Calculated properties

formula  space group  system  functional  result  lab value
Mg2Mn2S3Se  Cm  -  hybrid DFT (HSE06)  mean atomic volume 23.3 Å³/atom  -
tetragonal yttrium manganese ruthenium germanide YMnRuGe$_{2}$  I-4m2, #119  -  DFT (PBEsol)  net spin moment 0.54 μ_B/atom  -
HfZr2N  Immm  +1.5% biaxial strain in the (001) plane  PET-OMat-S (machine-learned potential)  mean atomic volume 18.5 Å³/atom  -
hexagonal intermetallic Ta$_{2}$Fe$_{3}$Co  P6$_{3}$/mmc, #194  -  DFT (PBEsol)  density of states N(E) averaged over approximately E$_{F}$ ± 0.4 eV 1.254 states/eV per atom; spin polarization P close to the Fermi level 5.05 %; largest on-site spin moment 0.995 Bohr magnetons  -
Ta4Ir5Sb5  I-4  -  mBJ  computed lowest direct band-gap energy E$_{dir}$ 1.502 eV  -
TiRh4Zn2Ge  P4/mmm  +2% biaxial strain in the (001) plane, other dimensions held  WC  density of states N(E) averaged over approximately E$_{F}$ ± 0.2 eV 0.352 states/eV per atom  -
trigonal thallium nickel aluminum fluoride TlNiAlF$_{6}$  P312, #149  -  SCAN+rVV10  heat of formation -2.95 eV per atom  -
trigonal sodium iridium fluoride Na$_{2}$IrF$_{6}$  P-31m, #162  P = 5 GPa  r²SCAN+rVV10  largest on-site spin moment 0.597 Bohr magnetons  -
YMn2SnSi  I4mm  +2% uniaxial strain along [110]  DFT (PBEsol)  mean atomic volume 17.5 Å³/atom  -
orthorhombic intermetallic Rh$_{2}$Sn$_{3}$Pb  Fmm2, #42  -  rMS-RPBEl  mean atomic volume 20.2 Å³/atom  -
Sc2NAs  R-3m  -  OFR2  heat of formation -1.61 eV per atom  -
TaIrCu4  F-43m  -  hybrid DFT (HSE06)  G$_{Hill}$ 91.03 GPa; Young's modulus (Voigt–Reuss–Hill average) 240.0 GPa; c$_{11}$ 369.6 GPa; c$_{12}$ 145.0 GPa; c$_{44}$ 79.09 GPa; VRH Poisson's ratio 0.318  -
tetragonal samarium cobalt silicide SmCoSi  P4/nmm, #129  -  PET-OMat-S (machine-learned potential)  heat of formation -0.70 eV per atom  -
monoclinic MgCu$_{2}$SiSSe$_{3}$  Cm, #8  -  hybrid DFT (HSE06)  computed E$_{gap}$ 2.22 eV  -
trigonal TiZr$_{2}$Se$_{3}$Te$_{3}$  P3m1, #156  -  rev-vdW-DF2  mean atomic volume 26.0 Å³/atom  -
MnNi2  C2/m  -  DFT (PBEsol)  density of states N(E) averaged over approximately E$_{F}$ ± 0.4 eV 1.175 states/eV per atom; largest on-site spin moment 2.721 Bohr magnetons  -
Gd2S3-type Y$_{2}$O$_{3}$  -  uniaxially strained by -3% along [010], zero transverse strain  hybrid DFT (HSE06)  computed lowest direct band-gap energy E$_{dir}$ 4.259 eV; strain energy 13.94 meV/atom; uniaxial stress σ (positive in tension) -11.69 GPa  unstrained Y2O3 (Ia-3): band gap 5.6 eV (approximate)
trigonal V$_{2}$Pt$_{3}$S$_{4}$Se$_{6}$  P3m1, #156  ε$_{biax}$ = -0.75% in the (0001) plane  HSE06+D3(BJ)  net spin moment 0.14 μ_B/atom  -
trigonal intermetallic PtCu$_{2}$  P-3m1, #164  -  BLYP+SOC  density of states N(E) averaged over approximately E$_{F}$ ± 0.2 eV 0.362 states/eV per atom  -
orthorhombic intermetallic Ti$_{5}$Cu$_{6}$Al  Immm, #71  ε$_{biax}$ = +1.6% in the (010) plane  DFT (r2SCAN)  net spin moment 0.38 μ_B/atom  -
InB2P2Sb  P3m1  on the lattice of GaB2P2Sb  WC  computed E$_{gap}$ 0.00 eV  -
tetragonal cesium scandium bromide Cs$_{2}$ScBr$_{5}$  P4/mmm, #123  -  hybrid DFT (HSE06)  bulk modulus B 9 GPa  -
rhombohedral cadmium mercury telluride Cd$_{6}$HgTe$_{7}$  R3m, #160  -  DFT (r2SCAN)  heat of formation -0.51 eV per atom  -
perovskite SrVO$_{3}$  -  -  DFT (r2SCAN)  a 3.829 angstrom; ρ$_{calc}$ 5.520 g/cm³; average nearest-neighbor distance 2.073 angstrom  a = 3.841 Å (diffraction)